crystal, symmetry, case, method, remark, result, measured
YRuGa5, P4/mmm, "Ru-site Co, 1 of 4 replaced", HSE06, -, substitution energy 0.97 eV, -
Eu2H3Br, P-3m1, "(11-20) face, 7.9 Å thick film", PBEsol, -, surface energy 0.63 J/m², -
PrCu2Sn2, P4/nmm, "(100) face, 6.6 Å thick film", PBEsol, -, mean distance to the nearest neighbour 2.655 Å; distance between the film's outermost nuclei 5.139 Å; shortest distance between two atoms 2.434 Å, -
chalcopyrite copper aluminum sulfide, I-42d, "Al-site Sb, 1 of 8 replaced", r2SCAN+D3(BJ)-ATM, -, substitution energy 4.00 eV, -
RbPt2S3, R-3m, -, r2SCAN, -, hole mass (harmonic mean over directions) 1.238 m_e, -
H4MnPO5F, P-1, "neutral O vacancy (site 2 of 5), supercell size: 24 atoms", PBE0-1/3, -, calculated widest gap near the Fermi level 6.448 eV; calculated gap between filled and empty levels 6.448 eV; net spin moment of the cell 10 μB; largest spin moment on one atom 4.632 μB, -
delafossite PdCoO2, -, "(11-20) face, 4.2 Å thick film", PBEsol, -, work function 4.59 eV, "PdCoO2 (R-3m): work function = 7.8 eV (single crystal, (0001) face, scanning tunnelling microscopy)"
AuPS2, Pm, "sheet, 3 layers", LDA, doubtful, ionization potential 4.62 eV, -
Pd8Zn2Sb, C2/m, "(110) surface, 11.6 Å film", r2SCAN+SOC, doubtful: it includes the strain energy of another functional's geometry, surface energy 1.54 J/m², -
strontium telluride, P6_3/mmc, "(10-10) face, 4.0 Å thick film", GLLB-SC, -, calculated smallest direct gap 3.807 eV, bulk SrTe (Fm-3m): smallest direct gap = 3.6 eV (optical spectroscopy)
In2AlP3, Cmc21, "(110) surface, 11.9 Å film", r2SCAN, -, electron affinity 3.65 eV, -
Cs2LaLuS4, P-3m1, "neutral La vacancy, 32-atom supercell, elemental reference states", r2SCAN, -, defect formation energy 10.63 eV, -